rev-vdW-DF2 gives AlBN2 (space group Pmmn) (at 6 GPa) a largest N–ligand distance in the first coordination shell of 1.535 Å and a volumetric change of -8.733 %.
LDA gives a sheet of GeYSbTe4 (remark: doubtful) an electron affinity (EA) of 5.27 eV.
r2SCAN0 predicts that ZrGe3O8 (space group C222) has a calculated VBM–CBM gap of 5.54 eV.
PBE predicts that Hf2ZrSiO8 (space group Cm) has a theoretical density of 6.417 g cm⁻³, a ⟨dNN⟩ of 1.895 Å, an a-axis length of 15.77 Å, a b lattice parameter of 3.213 Å, a c-axis lattice parameter of 6.173 Å and a lattice parameter β (conventional cell) of 91.41 °.
PBE gives WZrS3Se (space group P3m1) (remark: doubtful: it includes the strain energy of another functional's geometry) a ΔHf of -0.95 eV per atom.
GFN1-xTB (tight binding) gives Ga5AlAs6 (space group Pm) a volume of 23.7 Å^3/atom.
LDA predicts that Hf2IrAgSn2 (space group R3m) (-1.6% uniaxial strain parallel to [1-100]) has an a-axis length of 4.406 Å, a c-axis lattice parameter of 21.84 Å, a theoretical density of 12.01 g cm⁻³, a ⟨dNN⟩ of 2.666 Å, a shortest Sn–X distance (X in the first shell) of 2.674 Å and a largest Sn–ligand distance in the first coordination shell of 3.123 Å.
PET-OMAD-S (machine-learned potential) gives SnGe3O8 (space group Immm) (-2.4% uniaxial strain parallel to [010]) a volume of 9.9 Å^3/atom.
GFN1-xTB (tight binding) predicts that InGa4AlP6 (space group P3m1) has a volume of 22.8 Å^3/atom.
When unstrained HfO2 (monoclinic, P21/c) is measured, the smallest direct gap is 5.61 eV (powder, 300 K, diffuse reflectance). PBE gives hafnium oxide (space group Pca21) (+2% uniaxial strain parallel to [100]) a calculated lowest direct band-gap energy E_dir of 4.570 eV.
AM05 gives SiGe (space group P1) (at 5 GPa) a volume of 18.2 Å^3/atom.
In the lab, GeO2 (P3121) shows a density of 4.25 g/cm³ (hexagonal, 298 K) and a = 4.987, c = 5.652 Å (alpha-quartz type, 300 K, diffraction). PBEsol gives quartz-type germanium dioxide a theoretical density of 4.252 g cm⁻³, a ⟨dNN⟩ of 1.752 Å, an a-axis length of 4.987 Å, a c-axis lattice parameter of 5.691 Å and an average Ge-site bond length (4 nearest neighbors) of 1.755 Å.
PBEsol0 predicts that CsGeClI2 (space group Pmmm) (lattice fixed to that of CsSnClI2) has a calculated VBM–CBM gap of 3.34 eV.
r²SCAN gives ScNbCS (space group R3m) (-1.6% uniaxial strain along [0001]) an average transverse strain of 0.380 %.
PBEsol predicts that SnSi4C5 (space group I-4) (at 12 GPa) has a volume of 10.7 Å^3/atom.
PBEsol gives Al2PBi (space group R-3m) a calculated VBM–CBM gap of 0.00 eV.
LDA gives TaCoAl (space group Cmmm) (remark: doubtful: it includes the strain energy of another functional's geometry) a ΔHf of -0.23 eV per atom.
PBE+D3(BJ) predicts that W2SSe3 (space group P3m1) (+1% [1-100] uniaxial strain, lateral dimensions fixed) has a ⟨dNN⟩ of 2.494 Å, a shortest W–X distance (X in the first shell) of 2.420 Å and a largest W–ligand distance in the first coordination shell of 2.543 Å.
PBE gives MgZnO2 (space group R-3m) ((0001) biaxial strain, ε = -2%) a mh* (harmonic average over directions) of 1.060 m_e, a total energy per atom referenced to zero strain of 9.094 meV atom⁻¹ and a mean in-plane stress σ∥ (positive = tensile) of -7.327 GPa.
PBE predicts that PbRuO3 (space group Imma) has a density of states within about 0.4 eV of the Fermi energy of 0.582 states/eV per atom, a spin polarization P close to the Fermi level of -27.95 % and a maximum atom-resolved spin moment of 0.888 μ_B.
WC predicts that a 2D sheet of indium(III) iodide has an electron affinity (EA) of 4.49 eV.
r²SCAN gives ZrTiO4 (space group P-4m2) (at 20 GPa) (remark: doubtful) a mh* (harmonic average over directions) of 1.241 m_e.
CHGNet 0.3.0 (machine-learned potential) gives Ga2Al2N3As (space group P3m1) (-2% uniaxial strain parallel to [11-20]) a volume of 13.4 Å^3/atom.
EAM (force field) gives Co2AgPd (space group P-6m2) (-0.8% uniaxial strain parallel to [1-100]) a volume of 13.7 Å^3/atom.